DFT results

According to PET-OMat-S (machine-learned potential), NiCuAl in P3m1, trigonal has a formation enthalpy of -0.2 eV atom⁻¹. According to r2SCAN+D4, NaLi2Ga3S3Se3 in P31m, trigonal (remark: doubtful: it includes the strain energy of another functional's geometry) has a formation enthalpy of -0.9 eV atom⁻¹. At the r2SCAN+rVV10 level, ordered In0.75Ga0.25P in Cm, monoclinic (remark: doubtful: it includes the strain energy of another functional's geometry) shows a formation enthalpy of -0.4 eV atom⁻¹. At the PET-MAD-S 1.6 (machine-learned potential) level, Li4Zn4SbP3 in P-43m shows a formation enthalpy of -0.6 eV atom⁻¹. At the PBE level, CdZn3S2Se2 in P3m1 shows a formation enthalpy of -0.7 eV atom⁻¹. According to PBEsol, MgCd2Zn2Te5 in Imm2, orthorhombic has a formation enthalpy of -0.5 eV atom⁻¹. According to PW91, an atomically thin sheet of V2SnPtS4Se4 (remark: doubtful: it includes the strain energy of another functional's geometry) has a formation enthalpy of -0.5 eV atom⁻¹. At the optB88-vdW level, VPtSe2Te2 in Cm, monoclinic (remark: doubtful: it includes the strain energy of another functional's geometry) shows a formation enthalpy of -0.4 eV atom⁻¹. At the PET-OMat-S (machine-learned potential) level, NaInTe2 in I4/mcm shows a formation enthalpy of -0.6 eV atom⁻¹. At the LDA level, Na7LiB4O10 in P1, triclinic (remark: doubtful: it includes the strain energy of another functional's geometry) shows a formation enthalpy of -2.4 eV atom⁻¹. At the PBE+D3(BJ) level, an atomically thin sheet of 3R-molybdenum disulfide in R3m, rhombohedral (1-layer) shows a formation enthalpy of -0.9 eV atom⁻¹. At the r2SCAN level, ordered Hf2.5Zr0.5N2 in Pm, monoclinic shows a formation enthalpy of -1.7 eV atom⁻¹. At the LDA level, Cd2Hg8S8TeSe in Pm, monoclinic shows a formation enthalpy of -0.3 eV atom⁻¹. At the LDA level, a sheet of 1T-HfS2 in P-3m1 (1 layer) shows a formation enthalpy of -1.7 eV atom⁻¹. As measured, MoCo3 (P63/mmc) has a formation enthalpy of -21.2 kJ/mol, or -0.05493 eV/atom (298 K, solid-electrolyte emf data). According to PBE, D019 MoCo3 has a formation enthalpy of -0.1 eV atom⁻¹. According to PBEsol+D3, HgZn5Te6 in Cm, monoclinic (remark: doubtful: it includes the strain energy of another functional's geometry) has a formation enthalpy of -0.2 eV atom⁻¹.